Simulation summary

Calculations on Pd3PtPb4 intermetallic [Pm, #6] (keeping the Pd3PtSn4 lattice) with PET-MAD-S 1.6 (machine-learned potential) (remark: without LO-TO splitting) yield a maximum zone-center phonon frequency (no LO-TO splitting) of 174 cm^-1.
Calculations on potassium silanide [P21/m, #11] with DFT (PBEsol) yield a volume per atom of 15.2 Å³ per atom. In the lab, KSiH3 (Pnma) shows a volume of 16.26 Å³/atom (diffraction).
With DFT (r2SCAN), we obtain for CaBeSe2 (calcium beryllium selenide) [Cm, #8] a Debye temperature from elastic constants of 244.1 K.
Calculations on HfNbW2C4 [Cmmm] with r²SCAN+SOC yield an average DOS within approximately ±0.2 eV of the Fermi level of 0.335 states/eV per atom.